Computed values

crystal  space group  theory  result  expt.
NaScGe2O6 pyroxene  -  DFT-HSE06  calculated minimum direct energy gap 5.70 eV; calculated fundamental gap including spin–orbit effects 5.63 eV  -
lithium hafnium tungsten oxide (Li2HfWO6)  R3, no. 146  DFT-HSE06  calculated minimum direct energy gap 4.82 eV; calculated density 7.38 g cm⁻³; energy above the lowest-energy combination of other phases 65 meV atom⁻¹  -
strontium gallium oxide (Sr3Ga2O6)  I4/mmm, no. 139  DFT-HSE06  calculated minimum direct energy gap 3.59 eV; calculated fundamental gap including spin–orbit effects 2.86 eV; calculated density 5.54 g cm⁻³; energy above the lowest-energy combination of other phases 40 meV atom⁻¹  -
gadolinium tantalum oxide (GdTaO4)  P2/c, no. 13  DFT-HSE06  calculated minimum direct energy gap 6.09 eV; calculated density 8.79 g cm⁻³; energy above the lowest-energy combination of other phases -59 meV atom⁻¹  -
silver indium gallium selenide (Ag2InGaSe4)  I-4, no. 82  r²SCAN+rVV10  calculated minimum direct energy gap 0.61 eV  AgGa0.5In0.5Se2 (alloy, I-42d): band gap = 1.4 eV (optical transmission edge)
ZnAlON  Pca21  DFT-HSE06  calculated minimum direct energy gap 3.71 eV  -
Zn2GaPN4  I-4, no. 82  HSEsol  calculated minimum direct energy gap 4.54 eV; calculated density 5.75 g cm⁻³; energy above the lowest-energy combination of other phases 14 meV atom⁻¹  -
Hg3Mo2O9  P21/m  DFT-HSE06  calculated minimum direct energy gap 3.71 eV; calculated density 5.22 g cm⁻³; energy above the lowest-energy combination of other phases 8 meV atom⁻¹  -
cesium magnesium chloride (Cs4Mg3Cl10)  Cmce, no. 64  DFT-HSE06  calculated minimum direct energy gap 6.59 eV  -
barium lutetium oxide (Ba3Lu2O6)  I4/mmm, no. 139  DFT-HSE06  calculated minimum direct energy gap 3.87 eV  -
calcium niobium oxide (CaNbO4)  P-1, no. 2  DFT-HSE06  calculated minimum direct energy gap 4.79 eV; calculated fundamental gap including spin–orbit effects 4.74 eV; calculated density 3.86 g cm⁻³; energy above the lowest-energy combination of other phases 54 meV atom⁻¹  -
half-Heusler YPdSb  -  DFT-HSE06  calculated minimum direct energy gap 1.34 eV; calculated fundamental gap including spin–orbit effects 0.34 eV  -
CaV4O9  P4/n  r²SCANh  calculated minimum direct energy gap 3.16 eV; calculated density 3.75 g cm⁻³; energy above the lowest-energy combination of other phases 4 meV atom⁻¹  -
strontium zinc arsenide (SrZn2As2)  P-3m1, no. 164  DFT-HSE06  calculated minimum direct energy gap 1.15 eV; calculated fundamental gap including spin–orbit effects 1.04 eV  -
half-Heusler ScRhTe  -  DFT-HSE06  calculated minimum direct energy gap 1.07 eV; calculated fundamental gap including spin–orbit effects 0.98 eV  -
BaGe2O5  Cmce, no. 64  DFT-HSE06  calculated minimum direct energy gap 3.91 eV  -